{"compound": "ordered Hf0.5Zr0.5O2", "space_group": "P-4m2", "system": "+1.6% strain along [110], no Poisson relaxation", "method": "HSE06@PBE", "calculated Eg (direct) [eV]": 6.272}
{"compound": "Ga5AlP6", "space_group": "C222", "system": "+1.2% biaxial strain in the (001) plane", "method": "DFT (r2SCAN)", "hole effective mass mh* harmonically averaged over directions [m_0]": 0.262, "total energy per atom referenced to zero strain [meV per atom]": 2.654, "mean biaxial stress (tension positive) [GPa]": 1.720}
{"compound": "ordered W0.5Mo0.5Se1.5Te0.5", "space_group": "P3m1", "system": "under 1.5 GPa", "method": "PBE+D3(BJ)", "V/N [Å³/atom]": 20.3}
{"compound": "rutile TiO2", "space_group": "P42/mnm", "system": "-2% uniaxial strain along [100]", "method": "DFT-PBEsol", "total energy per atom referenced to zero strain [meV per atom]": 1.761, "uniaxial tensile stress (negative in compression) [GPa]": -2.606}
{"compound": "IrHf2NbO8", "space_group": "Cmm2", "system": "+2.4% uniaxial deformation along [100]", "method": "DFT (LDA)", "longest Hf bond length in the first coordination shell [angstrom]": 2.174, "average transverse strain [%]": -0.353}
{"compound": "NaGe2N3", "space_group": "Cmc2_1", "system": "-0.75% uniaxial deformation along [010]", "method": "DFT-PBE", "remark": "without LO-TO splitting", "top zone-centre optical mode [cm⁻¹]": 867}
{"compound": "ordered Sr0.5Ca0.5O", "space_group": "R-3m", "system": "-2.4% uniaxial deformation along [0001]", "method": "DFT-PBE", "V/N [Å³/atom]": 15.6}
{"compound": "PtIrSi2", "space_group": "Pmn2_1", "system": "-2% (001) biaxial strain", "method": "DFT-PBEsol", "electronic density of states near the Fermi level (within about 0.2 eV) [states/eV per atom]": 0.130, "total energy per atom referenced to zero strain [meV per atom]": 14.74, "mean biaxial stress (tension positive) [GPa]": -8.271}
{"compound": "ScGe2SbTe5", "space_group": "P3m1", "system": "+2% (0001) biaxial strain, out-of-plane dimension fixed", "method": "rev-vdW-DF2", "mean nearest-neighbour (NN) spacing [angstrom]": 2.960, "min. Sb–1NN distance [angstrom]": 2.998, "longest Sb bond length in the first coordination shell [angstrom]": 3.292}
{"compound": "alpha-Fe", "system": "-3.6% uniaxial deformation along [001]", "method": "CHGNet 0.3.0 (machine-learned potential)", "total energy per atom referenced to zero strain [meV per atom]": 0.545, "uniaxial tensile stress (negative in compression) [GPa]": -0.586}
{"compound": "Al7P3As2Sb2", "space_group": "R3m", "system": "-1.5% (0001) biaxial strain", "method": "WC", "V/N [Å³/atom]": 23.3}
{"compound": "BN", "space_group": "P-6m2", "measured": "optical gap = 6.04 eV (deep-UV cryogenic micro-photoluminescence of the exciton)", "method": "vdW-DF2", "calculated bandgap [eV]": 4.40}
{"compound": "Nb2S3Se", "space_group": "P3m1", "system": "-2% biaxial strain in the (0001) plane", "method": "DFT (LDA)", "electronic density of states near the Fermi level (within about 0.2 eV) [states/eV per atom]": 0.862}
{"compound": "AlBAs2", "space_group": "P3m1", "method": "PBE+D3(BJ)", "electronic density of states near the Fermi level (within about 0.4 eV) [states/eV per atom]": 0.287}
{"compound": "Zr4GaAlC2", "space_group": "P-6m2", "method": "SevenNet-0 (machine-learned potential)", "V/N [Å³/atom]": 17.5}
{"compound": "B2 IrAl", "space_group": "Pm-3m", "method": "DFT (LDA)", "average Fermi velocity [10⁵ m/s]": 4.012, "Hill shear modulus [GPa]": 102.2, "isotropic Young's modulus in the Voigt–Reuss–Hill (VRH) scheme [GPa]": 271.0, "C11 [GPa]": 344.4, "C12 [GPa]": 217.3, "C44 [GPa]": 140.5}
{"compound": "pyrite PtP2", "system": "+3% (001) biaxial strain, out-of-plane dimension fixed", "method": "DFT (r2SCAN)", "conduction-band effective mass [m_0]": 0.19}
{"compound": "PtNiGeSi", "space_group": "Pmc21", "system": "+1% biaxial strain in the (001) plane, other dimensions held", "method": "DFT-PBEsol", "electronic density of states near the Fermi level (within about 0.2 eV) [states/eV per atom]": 0.269, "total energy per atom referenced to zero strain [meV per atom]": 3.117, "mean biaxial stress (tension positive) [GPa]": 3.510}
{"compound": "ordered Cd0.25Zn0.75Se0.75Te0.25", "space_group": "Cm", "system": "-3.6% strain along [010], no Poisson relaxation", "method": "DFT-PBE", "remark": "doubtful: the gap is so narrow that the bands may be crossed or inverted", "calculated bandgap [eV]": 0.12}
{"compound": "HfVN2", "space_group": "P4/mmm", "method": "PET-OMat-S (machine-learned potential)", "remark": "not the ground state", "bulk modulus B [GPa]": 239}
{"compound": "MgPb2S2Se", "space_group": "Immm", "method": "WC", "hole effective mass mh* harmonically averaged over directions [m_0]": 0.239}
{"compound": "Mg2GeO4", "space_group": "P-3m1", "measured": "Mg2GeO4 (olivine, Pnma): density = 4.018 g/cm³ (298 K)", "method": "DFT (r2SCAN)", "a [angstrom]": 5.981, "length of lattice vector c [angstrom]": 4.940, "theoretical density [g cm⁻³]": 4.019, "mean nearest-neighbour (NN) spacing [angstrom]": 1.849, "min. O–1NN distance [angstrom]": 1.736, "longest O bond length in the first coordination shell [angstrom]": 1.783}
{"compound": "PtMoSe3Te", "system": "sheet", "method": "DFT-PBEsol", "remark": "doubtful", "ionisation energy [eV]": 5.36}
{"compound": "Ag", "space_group": "C2/m", "system": "-2.4% (001) biaxial strain", "method": "MS2", "electronic density of states near the Fermi level (within about 0.2 eV) [states/eV per atom]": 0.270, "average Fermi velocity [10⁵ m/s]": 14.07}